Simulation summary

1. zinc-blende HgSe (F-43m): GGA-PBE length of lattice vector a 6.260 Å; vs expt.: a = 6.08 Å
2. MnBr2 (P-3m1): HSEsol length of lattice vector a 3.835 Å, c-axis lattice parameter 6.568 Å; vs expt.: a = 3.868 Å (CdI2 type)
3. B11 ZrAg (P4/nmm): SCAN length of lattice vector a 3.481 Å, c-axis lattice parameter 6.547 Å; vs expt.: a = 3.468, c = 6.603 Å (diffraction)
4. Pd2Al (Pnma): GGA-PBEsol length of lattice vector a 5.387 Å, lattice parameter b 4.051 Å, c-axis lattice parameter 7.778 Å